DFT results

Measurements on Ca2SnO4 (Pbam) find a volume of 13.02 Å³/atom (diffraction). Calculations on orthorhombic Ca2SnO4 (Pbam) with DFT (PBEsol) yield a volume of 12.9 Å³ per atom.

With r2SCAN meta-GGA, we obtain for the (100) surface plane of orthorhombic La2Pd5Cu5 (Cmmm) a surface energy σ of 1.45 J m⁻².

With r2SCAN+rVV10, we obtain for ScZr2Sb (P42/mmc) a G-modulus of 42 GPa and a modulus of elasticity of 111 GPa.

With the study of a defect (r2SCAN, against HSE06's band edges), we obtain for W on Ta's site in ZrTaN3 (Pnma) an E_f(defect) at EF = (EV + EC)/2 for the most favorable chemical potentials of -0.11 eV and a mid-gap defect formation energy minimised over sites and allowed chemical potentials of -0.11 eV.